With PET-OMAD-S (machine-learned potential), we obtain for Y3AgZn2 (P-3m1) a volume of 22.3 Å³ per atom.

Calculations on delafossite AgInO2 (R-3m) with DFT-LDA yield a volume of 14.3 Å³ per atom. When AgInO2 (R-3m) is measured, the volume is 14.63 Å³/atom (diffraction).

Calculations on La2 Rh1 Te1 (R-3m) with PET-OMat-S (machine-learned potential) yield a volume of 30.5 Å³ per atom.

With GGA-PBEsol, we obtain for LaCuGa (C2/m) a volume of 20.5 Å³ per atom.